First-principles data

[HSE06] tetragonal Ag1 Cu1 Hf1 Mg1 Te4 [#82] (remark: doubtful: it includes the strain energy of another functional's geometry): formation energy referenced to the I4̄2m phases of MgCu₂HfTe₄ and MgAg₂HfTe₄ = -1.440 meV per atom
[PBEsol] W2V3 [Fmmm], on the lattice of Ta2V3 (remark: without LO-TO splitting): maximum zone-center phonon frequency (no LO-TO splitting) = 242 cm^-1
[optPBE-vdW] NiRu3Co4 [C222]: electronic density of states near the Fermi level (within about 0.2 eV) = 1.474 states/eV per atom, electron spin polarization in an energy window around E_F = -12.96 %, highest spin moment of any atom = 1.214 μ_B
[DD-RSH-CAM] Sc3InAl2N6 [P-3m1], on the lattice of Sc3GaAl2N6: calculated direct band gap = 3.694 eV
[r2SCAN+D3(BJ)-ATM] monoclinic Cd2 P3 Sb1 Si2 [#5]: harmonic mean of the directional hole effective masses = 0.217 mₑ
[PBEsol] CuGe2P3 [Imm2]: electronic density of states near the Fermi level (within about 0.2 eV) = 0.082 states/eV per atom, polycrystalline shear modulus in the Voigt-Reuss-Hill approximation = 51.68 GPa, Hill Young's modulus E_H = 129.8 GPa, Hill-averaged Poisson ratio = 0.255, longitudinal wave velocity of the polycrystalline aggregate = 5.983 km s⁻¹, transverse wave speed c_T in a polycrystalline solid = 3.429 km s⁻¹
[r2SCAN] tetragonal Ca1 Sn1 Zn1 [#129]: electronic density of states near the Fermi level (within about 0.2 eV) = 0.153 states/eV per atom, Drude plasma energy ħω_p averaged over directions = 2.483 eV, free-carrier plasma energy in the ab plane = 2.942 eV, ω_p ∥ c = 1.086 eV, orientationally averaged ρλ figure of merit = 50.19 10⁻¹⁶ Ω m², ρλ perpendicular to the c-axis = 38.61 10⁻¹⁶ Ω m²
[PBEsol] zincblende BAs: V/N = 13.6 Å^3/atom; vs lab value: volume 13.63 Å³/atom (diffraction)